DFT results

We ran r2SCAN on orthorhombic Zn3Te2S [Cmc21] and found that its calculated smallest direct gap is 2.057 eV. We ran AM05 on VFeC [P3m1] (at 8 GPa) and found that its net moment is 0.21 μB/atom. When rhombohedral ZnPtF6 [R-3] is calculated with PBE, the bulk modulus is 33 GPa. When trigonal Ga2Al4SbAs5 [P3m1] is calculated with PET-OMat-S (machine-learned potential), the volume is 24.7 Å³/atom. We ran PET-OMat-S (machine-learned potential) on a sheet of MoW3S2Se6 (biaxial strain ε_∥ = +1.5%) and found that its energy relative to the unstrained cell is 6.011 meV/atom and its mean in-plane stress, positive in tension is 2.010 N/m. When Ag3Ni3Sn2 [P-6m2] is calculated with MACE-MPA-0 (machine-learned potential) (remark: without LO-TO splitting), the top optical phonon is 185 cm-1. We ran revTPSS on tetragonal La2FeAlO6 [P4/mmm] (pressure: 12 GPa) and found that its volume is 10.5 Å³/atom. When orthorhombic Ga2AlP2Sb [Imm2] (-1.5% isotropic strain within the (001) plane) is calculated with PBEsol (remark: doubtful), the mean electron mass is 0.16 m_e. When rhombohedral Cd2SeTe [R3m] is calculated with HSE06@PBE, the calculated smallest direct gap is 0.898 eV. When hexagonal Y3TiO6 [P-62m] (+2.25% isotropic strain within the (0001) plane) is calculated with HSE06, the calculated band gap is 0.00 eV. We ran PBE on cubic ZrCuHg2 [F-43m] (+2% isotropic strain within the (001) plane) and found that its volume is 19.4 Å³/atom. As measured, unstrained ZrCuHg2 (F-43m) has a volume of 21.07 Å³/atom (diffraction). When hexagonal Hf3Bi [P63/mmc] is calculated with AM05, the density of states within about 0.2 eV of the Fermi level is 1.245 states/eV per atom. When ZrTaSiGe [Pmmm] is calculated with optB88-vdW, the volume is 17.8 Å³/atom. When hexagonal Fe7Co [P-6m2] is calculated with r2SCAN+rVV10, the density of states within about 0.2 eV of the Fermi level is 1.030 states/eV per atom, the spin polarisation near the Fermi level is -75.47 % and the largest spin moment on one atom is 2.570 μB. When SnMo3S8 [P-6m2] is calculated with PBE, the calculated band gap is 0.00 eV. We ran LDA on a sheet of cadmium(II) iodide (CdI2) and found that its calculated smallest direct gap is 2.647 eV. When rhombohedral RuCoSi2Sb2 [R3m] (-0.5% isotropic strain within the (0001) plane) is calculated with PBEsol, the density of states within about 0.2 eV of the Fermi level is 0.316 states/eV per atom, the energy relative to the unstrained cell is 0.223 meV/atom and the mean in-plane stress, positive in tension is -0.403 GPa. We ran PBE on orthorhombic magnesium tin nitride (MgSnN2) [Ima2] and found that its lattice constant a is 5.860 Å, its lattice constant b is 8.293 Å, its lattice constant c is 5.718 Å, its density is 4.088 g/cm³ and its mean distance to the nearest neighbour is 2.034 Å. When monoclinic Ca3ScMnO6 [C2/c] is calculated with PBE+U, the net moment is 0.36 μB/atom. We ran PBE on tetragonal Sr2HfRuO6 [P4/mmm] (-1.5% isotropic strain within the (110) plane) and found that its volume is 13.0 Å³/atom. When Rb2Te [P63/mmc] (at 6 GPa) is calculated with LDA (remark: without LO-TO splitting), the top optical phonon is 153 cm-1. When SnGeSi6 [Cm] (Cm order with 67% unlike pairs) is calculated with GFN1-xTB (tight binding), the energy relative to the P-42m order is 4.745 meV/atom. When orthorhombic ZrNb3Si4 [Pmmm] is calculated with PBE (remark: doubtful: it includes the strain energy of another functional's geometry), the energy of formation is -0.37 eV/atom. When tetragonal Fe4Co3Pd [P4/mmm] is calculated with PBE, the energy of formation is 0.00 eV/atom.